Calculated properties

Within r2SCAN+rVV10, MgSnAs2 (P-4m2) is found to have a mass density of 4.46 g/cm³, an energy above the lowest-energy combination of other phases of 20 meV per atom and a cohesive energy of 3.23 eV per atom.
Within an optimally tuned hybrid (PBE-based), ordered In0.5Al0.5F2 (Imma) is found to have a tuned fraction of short-range exact exchange of 48.5 % and a Wannier spread Ω of the orbital used for tuning of 2.64 Å².
the sodium copper gold oxide Na2CuAuO4 (P2/m) (temperature: 300) was studied in r2SCAN+U, where its c-axis lattice thermal conductivity at 300 K from the Boltzmann transport equation with r2SCAN+U equals 5.36 W/(m K).
Within r2SCAN+rVV10, ordered In0.5Ga0.5S (Pnma) is found to have a mass density of 4.42 g/cm³, an energy above the lowest-energy combination of other phases of 28 meV per atom and a cohesive energy of 3.67 eV per atom.
Within Boltzmann equation in r2SCAN, ScSbO4 (Pnc2) is found to have a wave-like tunneling fraction of the lattice thermal conductivity at 300 K from the Boltzmann transport equation with r2SCAN of 1.69 %, a ratio of maximum to minimum directional lattice thermal conductivity at 300 K from the Boltzmann transport equation with the r2SCAN functional of 1.12, a lowest directional κ_L at 300 K (r2SCAN, phonon BTE) of 16.99 W/(m K), a mean ratio of phonon line width to phonon frequency at 300 K (DFT-BTE, r2SCAN) of 0.95 % and a directionally averaged lattice thermal conductivity κ_L at 300 K from the r2SCAN phonon BTE of 18.00 W/(m K).
The (100) surface of Tb2MnO4(PO4) (I-4m2) was studied in r2SCAN+rVV10, where its γ_surf equals 0.83 J m⁻².
When SnWO4 (Pnna) is measured, the bulk modulus is 73.6 GPa (synchrotron powder XRD in a diamond-anvil cell). the tin tungsten oxide SnWO4 (P-1) was studied in r2SCAN+rVV10, where its B_0 equals 43 GPa.
Within an independent-particle absorption spectrum (r2SCAN, shifted to HSE06's gap), RbTeO3 (I4mm) (gap: HSE06, wavelength: 589, thickness: 500) is found to have a calculated optical absorption edge minus bandgap of 1.43 eV, an index of refraction n for 589 nm light of 2.54 and a Δn(589 nm) of 0.902.
ordered Al2CSe0.5S0.5(101) (I-4) was studied in DFT (r2SCAN), where its γ_surf equals 1.52 J m⁻².
Within r2SCAN+rVV10, Cs2ZrO3 (Cmcm) is found to have a mean refractive index change per unit pressure of 11.17 10⁻³ per GPa, a max. stress optical coefficient (SOC) of 5.67 per TPa, a maximum M_2 (longitudinal acoustic mode) of 8.17 10⁻¹⁵ s³/kg and a Brillouin figure (n⁷p²/ρv)_max of 120 10⁻⁹ m² s/kg.
Within r2SCAN+U+rVV10, the copper gallium chloride CuGaCl4 (P-42c) is found to have a B_0 of 18 GPa.
Within DFT (r2SCAN), CuBe2BS4 (P-42m) is found to have a mass density of 3.20 g/cm³, an energy above the lowest-energy combination of other phases of 68 meV per atom and a cohesive energy of 4.45 eV per atom.
Ba3P2 (I-42d) was studied in r2SCAN+rVV10, where its cell volume per atom equals 35.0 Å3/atom.
Within DFT (r2SCAN), the (11-20) surface of yttrium aluminum germanide YAlGe (P6_3/mmc) is found to have a γ_surf of 0.87 J m⁻².
Within fully quasi-harmonic phonons in HSE06 (with r2SCAN's k-mesh correction), LiAl2PS2 (I-4m2) is found to have a full-QHA orientation-averaged linear expansion coefficient α_L at 300 K with the HSE06 hybrid functional of 7.5 ×10⁻⁶ K⁻¹.
The (001) surface of TiWO4 (Cmcm) was studied in r2SCAN+rVV10, where its γ_surf equals 1.46 J m⁻².
Measurements on Au2S (cubic, Pn-3m) find a density of 11 g/cm³ (298 K). Within r2SCAN+rVV10, the gold sulfide Au2S (P4/nmm) is found to have a mass density of 10.49 g/cm³, a cohesive energy of 3.50 eV per atom and a DOS at the Fermi level of 0.006 per eV per atom.
ordered Hf0.75Zr0.25N(310) (Pm-3m) was studied in DFT (r2SCAN), where its γ_surf equals 2.17 J m⁻².
Within r2SCAN+U, the aluminum chromium vanadium oxide AlCrV2O8 (C2/m) (remark: without LO-TO splitting) is found to have a highest Γ-point phonon frequency of 967 1/cm.
hexagonal V2N was studied in DFT (r2SCAN), where its G equals 151 GPa and its modulus of elasticity in tension equals 385 GPa.
ordered Cs2.5Rb0.5InBiAs (Cm) was studied in r2SCAN+rVV10, where its mass density equals 4.97 g/cm³, its energy above the lowest-energy combination of other phases equals 24 meV per atom and its cohesive energy equals 2.34 eV per atom.
Within DFT (r2SCAN), the (130) surface of lead tin oxide PbSn2O6 (Pbcn) is found to have a γ_surf of 1.28 J m⁻².
The (10-14) surface of copper tantalum oxide Cu2Ta4O11 (R-3c) was studied in r2SCAN+U (remark: perhaps lowered by a distortion), where its γ_surf equals 0.94 J m⁻².
Na4NiPtO4 (Pmmm) was studied in hybrid DFT (HSE06), where its calculated band gap E_g equals 2.88 eV.
Within DFT (r2SCAN), the vanadium boride VB (I4_1/amd) is found to have a B_0 of 289 GPa.
Within r2SCAN with independent particles and HSE06's gap, where absorption reaches 1 per μm, Ba3InAsP2 (Cmce) (gap: HSE06, wavelength: 589, thickness: 50) is found to have an E(α = 1 μm⁻¹) of 1.45 eV.
In experiments on ZnGa2GeN4 (alloy, P63mc), the band gap is 3.02 eV. Within hybrid DFT (HSE06), ZnGa2GeN4 (I-42m) is found to have a calculated min. direct gap of 3.00 eV, a calculated band-gap energy (incl. SOC) of 3.00 eV, a mass density of 6.10 g/cm³ and an energy above the lowest-energy combination of other phases of 9 meV per atom.
Within DFT (r2SCAN), NaB5C10N5 (Cm) is found to have a G of 96 GPa and a modulus of elasticity in tension of 231 GPa.
Within the Bethe-Salpeter equation for an X-ray absorption spectrum (on r2SCAN's bands), Al11O15N (P1) is found to have a X-ray absorption cross section at the first maximum of the nitrogen K edge from the Bethe–Salpeter equation of 1.22 Mb.
Within DFT (r2SCAN), CaDy3Ni6P6O2 (Pmma) is found to have a formation energy of -1.43 eV per atom.
Within DD-r2SCANH with spin-orbit coupling, the bismuth aluminum telluride BiAl2Te4 (P4/nnc) is found to have a calculated band gap E_g of 1.52 eV.
the strontium bismuth iodide Sr4Bi3I (Pm-3m) was studied in r2SCAN+rVV10, where its calculated band gap E_g equals 0.00 eV.